Calculations on Ga8AsBr8Cl7 (C2, no. 5) with rev-vdW-DF2 yield a formation energy of -0.81 eV/atom.
With DFT-r2SCAN, we obtain for InAs3O9 (P2_1/c, no. 14) a bulk modulus of 20 GPa.
With RPBE, we obtain for MnCo10Al9(210) (I4/m, no. 87) an adsorption energy of H by RPBE of -0.66 eV, an adsorption energy of N by RPBE of -0.66 eV and an adsorption energy of H less that of N by RPBE of 0.00 eV.
Calculations on Tl2Rh5O10 (P2_1/m, no. 11) with DFT-r2SCAN yield a density of 6.95 g/cm³, an energy above competing phases of 32 meV/atom, a cohesive energy of 4.40 eV/atom and a states at Fermi level of 0.57 per eV per atom.
With DFT-r2SCAN, we obtain for Co2CuTe (P-3m1, no. 164) (remark: the magnetic order is undecided) a net magnetic moment of 1.01 μB/atom.
With DFT-r2SCAN, we obtain for Sn(SO4)F2 (P2_1/c, no. 14) a bulk modulus of 39 GPa.
Calculations on HfPd3(11-20) (P6_3/mmc, no. 194) with DFT-r2SCAN yield a work function of 4.39 eV.
Calculations on ThRuGaH2(10-13) (P6_3/mmc, no. 194) with DFT-r2SCAN yield a surface energy of 1.27 J/m2.
With r2SCAN+U, we obtain for Mo5O12 (P213) a bulk modulus of 54 GPa.
Calculations on Zn2As2O7 (Fdd2, no. 43) with G0W0 with spin-orbit coupling yield a calculated band gap of 5.28 eV.
With DFT-r2SCAN, we obtain for TiO2-II a volume of 10.2 Å³/atom. Experimentally, TiO2 (P42/mnm) has a volume of 10.41 Å³/atom (diffraction).
Calculations on the (010) surface of Cs2TeO4 (Pnma) with DFT-r2SCAN yield a surface energy of 0.22 J/m2.
With DFT-r2SCAN, we obtain for Ir9O (C2/m, no. 12) a shear modulus of 156 GPa and a Young's modulus of 406 GPa.
Calculations on ordered Sn0.5Ge0.5Se0.5S0.5 (Pmc2_1, no. 26) with optB86b-vdW yield a density of 5.24 g/cm³ and an energy above competing phases of 30 meV/atom.
Calculations on V12Co8ZnSi3(02-21) (R-3m, no. 166) with DFT-r2SCAN yield a surface energy of 2.61 J/m2.
Calculations on Li2W2O7 (P-1) with DFT-r2SCAN yield a formation energy of -2.38 eV/atom.
With DFT-r2SCAN, we obtain for Ho2MgTe4 (Fd-3m) a bulk modulus of 44 GPa.
Calculations on KSr4SiS4 (Pban) with DFT-r2SCAN yield a net magnetic moment of 0.00 μB/atom.
Calculations on NbTe2 (Cmcm) with a learned potential, on slabs that it relaxed and DFT didn't yield a mean surface energy of the equilibrium shape, from slabs that a learned potential relaxed and DFT didn't of 0.49 J/m², a share of the equilibrium shape on its main form of face, from slabs that a learned potential relaxed and DFT didn't of 41 %, a flatness of the equilibrium shape, from slabs that a learned potential relaxed and DFT didn't of 2.05, an elongation of the equilibrium shape, from slabs that a learned potential relaxed and DFT didn't of 1.16 and a sphericity of the equilibrium shape, from slabs that a learned potential relaxed and DFT didn't of 0.81.
Calculations on OsSbS (P2_1/c, no. 14) with r2SCAN+rVV10 yield a calculated band gap of 1.36 eV. In experiments on OsSbS (P21/c), the band gap is 1.2 eV (thermal gap, from data above 700 K, resistivity vs temperature).
Calculations on YNb2Pd9 (I4/mmm) with DFT-r2SCAN yield a density of 10.67 g/cm³, an energy above competing phases of 29 meV/atom, a cohesive energy of 5.05 eV/atom and a states at Fermi level of 0.31 per eV per atom.
With r2SCAN+rVV10, we obtain for Mo3Ga3Ge2As (C2, no. 5) a formation energy of -0.19 eV/atom.
With DFT-r2SCAN, we obtain for Zn13TiO14 (P1, no. 1) a volume of 12.0 Å³/atom.
Calculations on (AsH3)(H2S)3(As4S4)4 (P1) with r2SCAN+rVV10 yield a formation energy of -0.14 eV/atom.